DFT results

Ti₂MoCN₂ [P3̄m1] (+2.4% axial strain in the [11̄00] direction) was studied in WC, where its computed band gap equals 0.00 eV.
Au$_3$PTe$_4$ [I$\bar{4}$2m] was studied in PBEsol, where its density of states within about 0.2 eV of the Fermi level equals 0.350 states/eV per atom.
Ni$_2$Pt [P$\bar{3}$m1] was studied in PBEsol, where its formation energy equals 0.01 eV per atom.
Within r2SCAN+D3(BJ), SnReS2Se2 [P3m1] (-1% biaxial strain in the (0001) plane) is found to have a density of states within about 0.4 eV of the Fermi level of 0.407 states/eV per atom, an energy relative to the unstrained cell of 3.000 meV/atom and a mean in-plane stress, positive in tension of -2.250 GPa.
Experiment gives Mg3P2 (cubic, Ia-3) a formation enthalpy of -466 kJ/mol. Within r2SCAN+D3(BJ), magnesium phosphide (Mg$_3$P$_2$) [P$\bar{3}$m1] is found to have a formation energy of -0.80 eV per atom.
In experiments on HfO2 (monoclinic, P21/c), the band gap is 5.8 eV. o-hafnia [Pca2$_1$] was studied in SCAN, where its computed band gap equals 4.87 eV.
O$_6$PbRu$_2$Sn [P4/mmm] was studied in r²SCAN, where its formation energy equals -1.02 eV per atom.
In experiments on unstrained BN (hexagonal, AA' stacking, P63/mmc), the highest zone-centre phonon is 1366 cm⁻¹ (Raman spectroscopy). h-boron nitride [P6$_3$/mmc] (ε$_{biax}$ = +1.5% in the (0001) plane) was studied in r2SCAN+rVV10 (remark: without LO-TO splitting), where its highest zone-center phonon frequency equals 1286 cm⁻¹.
Sr2H2ClBr [P4mm] (+4.5% shear strain between [110] and [001]) was studied in SevenNet-l3i5 (machine-learned potential), where its lowest optical phonon at the zone centre (negative if imaginary) equals 76.75 cm⁻¹.
Cd$_2$SSe [Cm] was studied in r²SCAN, where its density equals 5.135 g/cm³, its mean distance to the nearest neighbour equals 2.585 Å, its lattice constant a equals 15.69 Å, its lattice constant b equals 4.255 Å, its lattice constant c equals 10.12 Å and its β of the conventional cell equals 105.3 °.
InAlPAs [Pmm2] (-4.5% biaxial strain in the (001) plane) was studied in PBEsol (remark: without LO-TO splitting), where its highest zone-center phonon frequency equals 424 cm⁻¹.
Within PBEsol, InO$_6$ScZn$_3$ [R3m] is found to have a mean electron effective mass of 0.26 electron masses.
Within PBEsol, CoMn$_2$Ni [Pmmm] (remark: not the ground state) is found to have a formation energy of 0.02 eV per atom.
Within PET-MAD-S 1.6 (machine-learned potential), O$_8$Si$_3$Sn [Pmm2] (uniaxial strain ∥ [001]: -2%) is found to have a volume of 8.8 Å³ per atom.
Experimentally, unstrained CdS (sphalerite, F-43m) has a band gap of 2.42 eV (298 K). cubic cadmium sulphide [F$\bar{4}$3m] (ε$_{biax}$ = +0.75% in the (110) plane) was studied in PBEsol, where its computed band gap equals 0.95 eV.
ordered GeS₀.₂₅Se₀.₂₅Te₀.₅ [Pm] was studied in rev-vdW-DF2, where its lattice constant a equals 4.524 Å, its lattice constant b equals 4.000 Å, its lattice constant c equals 11.23 Å, its density equals 5.365 g/cm³, its mean distance to the nearest neighbour equals 2.627 Å and its β of the conventional cell equals 90.57 °.